Calculated properties

With OFR2, we obtain for TaAu2 (space group No. 191) a computed E_gap of 0.00 eV.
Calculations on Co2NiAg3 (space group P3m1) (+2% biaxial strain in the (0001) plane) with MACE-MPA-0 (machine-learned potential) yield a mean atomic volume of 15.1 Å³ per atom.
Calculations on BaSrSn4 (space group No. 10) with SevenNet-0 (machine-learned potential) yield a Hill shear modulus of 6.95 GPa, an aggregate Young's modulus Y (VRH) of 19.20 GPa, an isotropic Poisson ratio (VRH) of 0.381, a polycrystalline P-wave velocity of 2.549 km/s, a vt (polycrystal) of 1.120 km/s and a θD from elastic constants of 115.1 K.
With SevenNet-l3i5 (machine-learned potential), we obtain for AgRh7 (space group No. 166) a min. optical phonon freq. at Γ (imag. as negative) of 34.70 cm⁻¹.
With SevenNet-0+D3(BJ) (machine-learned potential), we obtain for RbCdCO3F (space group No. 187) a formation energy per atom of -1.80 eV atom⁻¹.
Calculations on Ca2Au5Al2 (space group No. 123) with optB88-vdW (remark: doubtful) yield an average DOS within approximately ±0.2 eV of the Fermi level of 0.420 states/eV per atom.
With MS0, we obtain for InGa3S4 (space group No. 160) (at p = 8 GPa) a mh* (harmonic average over directions) of 0.386 m0.
With DFT-r2SCAN, we obtain for Zn2Si2P3Bi (space group No. 5) a mean atomic volume of 21.3 Å³ per atom.
Calculations on CsNa2P (space group R-3m) with PET-OMat-S (machine-learned potential) yield a mean atomic volume of 33.8 Å³ per atom.
With BEEF-vdW, we obtain for ZnV2O4 (space group I41/amd) (at 6 GPa) an average DOS within approximately ±0.4 eV of the Fermi level of 0.567 states/eV per atom and a maximum site-projected spin moment of 1.591 μ_B. Experimentally, ZnV2O4 (I41/amd) at ambient pressure has an ordered moment of 0.65 μB (for V, 1.8 K, neutron powder diffraction).
With HSE12s, we obtain for MgAgAs-type ErNiSb (+2% equibiaxial strain in (110)) an average DOS within approximately ±0.2 eV of the Fermi level of 0.036 states/eV per atom, a spin polarization near the Fermi level of 18.75 % and a maximum site-projected spin moment of 3.038 μ_B.
Calculations on C2H5Cl (space group No. 14) (at p = 3 GPa) with HSE06+D3(BJ) yield a computed E_gap of 7.17 eV.
With LDA (VWN), we obtain for Si2Se3 (space group No. 162) (cell parameters taken from Si2Te3) an average DOS within approximately ±0.2 eV of the Fermi level of 0.564 states/eV per atom.
With DFT-PBEsol, we obtain for CaGe2P2 (space group No. 166) (+1.6% equibiaxial strain in (0001)) a mean atomic volume of 20.5 Å³ per atom.
Calculations on Y2PtZnO6 (space group No. 148) with DFT-HSE06 yield a formation energy per atom of -2.32 eV atom⁻¹.
Calculations on Ir6SnGe (space group P4/nbm) with DFT-PBEsol yield an average DOS within approximately ±0.4 eV of the Fermi level of 0.674 states/eV per atom and a total-energy difference E − E(ordered I-42m) of -7.732 meV/atom.
Calculations on MoPt3 (space group No. 47) with DFT-PBEsol yield a polycrystalline P-wave velocity of 5.075 km/s, a vt (polycrystal) of 2.738 km/s and a θD from elastic constants of 369.5 K.
With MS-B86bl, we obtain for PtNi7 (space group No. 187) (uniaxially strained by +1.5% along [11-20]) an average DOS within approximately ±0.2 eV of the Fermi level of 1.220 states/eV per atom, a spin polarization near the Fermi level of -71.91 % and a maximum site-projected spin moment of 0.804 μ_B.
With rev-vdW-DF2, we obtain for RhSeSO8 (space group Cm) (at 4 GPa) a computed E_gap of 0.00 eV.
With DFT (LDA), we obtain for TiAuAl (space group No. 194) an average DOS within approximately ±0.2 eV of the Fermi level of 0.945 states/eV per atom.
With HSE06@PBE, we obtain for GeSi13 (space group No. 8) (uniaxially strained by -1.6% along [010]) a computed E_gap of 0.96 eV.
Calculations on Sc3RhPd2Ga3 (space group No. 189) with LAK (remark: doubtful: it includes the strain energy of another functional's geometry) yield a formation energy per atom of -0.82 eV atom⁻¹.
Calculations on TaMoRuCo4Rh (space group No. 38) (uniaxially strained by +1.5% along [100]) with DFT-HSE06 yield an average DOS within approximately ±0.2 eV of the Fermi level of 0.459 states/eV per atom, a ΔE vs. the undeformed cell of 3.962 meV/atom and a σ (uniaxial, tension positive) of 6.980 GPa.
Calculations on Pb2Zr3O8 (space group No. 12) (+1.5% equibiaxial strain in (010), other strain components zero) with MN12-SX yield a computed direct band gap of 4.771 eV.